Simulation summary

molybdenum chromium aluminum nitride (Mo4CrAlN2) (P-6m2) | AM05 | density of states within about 0.2 eV of the Fermi level: 0.952 states/eV per atom
intermetallic Mn3NiAl4 (Fmmm) | PBEsol | calculated band gap: 0.00 eV
intermetallic RuCo2NiAl2 (P3m1) | PET-OMat-S (machine-learned potential) | volume: 12.1 Å³ per atom
MgGeO3 (Pnma), on the lattice of MgSiO3 | PBEsol | elastic Debye temperature: 850.1 K
carbon diselenide (Pa-3) | optB88-vdW | formation energy: 0.72 eV per atom
nickel platinum telluride (NiPtTe10) (C2/m), -1% biaxial strain in the (001) plane | PBEsol | volume: 27.3 Å³ per atom
AgTlO2 (R-3m) | SCAN | density of states within about 0.2 eV of the Fermi level: 0.233 states/eV per atom | mean Fermi velocity: 2.177 10⁵ m/s
B2 RuGa (Pm-3m), -1.5% biaxial strain in the (001) plane | r2SCAN | density: 10.65 g/cm³ | mean distance to the nearest neighbour: 2.587 Å | shortest distance from Ga to its first shell of neighbours: 2.587 Å | longest distance from Ga to its first shell of neighbours: 2.587 Å | strain normal to the (001) plane: 1.660 %
intermetallic Ni3Ag2In (C2), at 20 GPa | SCAN | density of states within about 0.2 eV of the Fermi level: 0.648 states/eV per atom
barium lead oxide (Ba3PbO4) (Cmmm) | LDA | calculated smallest direct gap: 2.313 eV
copper manganese tin sulfide (Fmm2) | PBEsol | magnetic moment: 0.00 μB per atom; vs experiment: Cu2MnSnS4 (I-42m): saturation moment per atom 0.5875 μB (in a saturating field, 1.4 K, vibrating-sample magnetometry)
Al4AsGaSb4 (Imm2) | PBEsol+D3(BJ) | calculated band gap: 0.57 eV